Calculated properties

We ran SevenNet-l3i5 (machine-learned potential) on Pb2ZrTiO6 (P4/mmm) (started as P4/mmm) and found that its bulk modulus B is 163 GPa. Experimentally, PbZr0.5Ti0.5O3 (alloy) has a bulk modulus of 76 GPa (ceramic, sample possibly porous).
We ran LDA on GaAl3P3As (#160) (uniaxial strain ∥ [0001]: +2.4%) and found that its a-axis lattice constant is 3.857 angstrom, its c lattice constant is 38.91 angstrom, its calculated density is 3.165 g/cm3, its mean distance to the closest neighbouring atom is 2.376 angstrom, its distance from aluminum to the closest atom in its first coordination shell is 2.370 angstrom and its longest Al–X distance (X = first-shell neighbor) is 2.472 angstrom.
When alpha-quartz SiO2 (ε_biax = -0.8% in the (0001) plane) is calculated with PET-OMat-S+D3(BJ) (machine-learned potential), the average volume per atom is 12.5 Å³ per atom. Experiment gives unstrained SiO2 (P3221) a volume of 12.56 Å³/atom (diffraction).
When SbVS4 (P-6m2) (on the lattice of SbNbS4) is calculated with HSE06, the magnetization M is 0.24 μB per atom.